C6H8FeN4O3 (P-1): theory against experiment

### Volume
| source | value | notes |
|---|---|---|
| r2SCAN+rVV10 | 9.92 Å³/atom | calculated |
| experiment | 10.95 Å³/atom | 110 K, diffraction |